Calculations on MnVO3 (space group Pna21, No. 33) with r2SCAN+U yield a cell volume per atom of 10.0 Å³ per atom.
Calculations on MgGaSbTe (space group R3m) with r2SCAN+rVV10 yield a cell volume per atom of 27.5 Å³ per atom.
With DFT (PBE), we obtain for TiS2 (titanium disulfide) (space group P-3m1, No. 164) a cell volume per atom of 22.2 Å³ per atom. Experimentally, TiS2 (P-3m1) has a volume of 18.96 Å³/atom (diffraction).
With DFT (PBE), we obtain for PtSnS (space group P213) a cell volume per atom of 19.9 Å³ per atom.
Calculations on RbPt2Te2 (space group I4/mmm, No. 139) (ISPIN = 1) with DFT (r2SCAN) yield a cell volume per atom of 27.9 Å³ per atom.
With DFT (r2SCAN), we obtain for NaPd (space group P63/mmc) a cell volume per atom of 19.3 Å³ per atom.
With DFT (r2SCAN), we obtain for ZrAlB (space group Cmcm, No. 63) a cell volume per atom of 14.5 Å³ per atom.
Calculations on Mn2HfSb (space group I4/mmm, No. 139) with DFT (r2SCAN) yield a cell volume per atom of 18.5 Å³ per atom.
Calculations on RbEuF3 (space group Pnma, No. 62) with DFT (PBE) yield a cell volume per atom of 21.1 Å³ per atom.
With hybrid DFT (HSE06), we obtain for beta-boron trioxide a cell volume per atom of 7.4 Å³ per atom. Experimentally, B2O3 (P3121) has a volume of 9.05 Å³/atom (diffraction).
Calculations on TlCuZrSe3 (space group Cmcm, No. 63) with hybrid DFT (HSE06) yield a cell volume per atom of 24.3 Å³ per atom.
Calculations on Ti2TcAl (space group Fm-3m, No. 225) with DFT (r2SCAN) yield a cell volume per atom of 15.3 Å³ per atom.
Calculations on TlSrPbTaO6 (space group R3, No. 146) with DFT (r2SCAN) yield a cell volume per atom of 14.3 Å³ per atom.
Calculations on CsLi2W3O9 (space group P6/mmm) with DFT (r2SCAN) yield a cell volume per atom of 12.8 Å³ per atom.
With DFT (r2SCAN), we obtain for CaSO4 (space group R3m) a cell volume per atom of 12.9 Å³ per atom. Experiment gives CaSO4 (Cmcm) a volume of 12.73 Å³/atom (diffraction).
With r2SCAN+U, we obtain for LiZnNiF6 (space group Pc) a cell volume per atom of 10.6 Å³ per atom.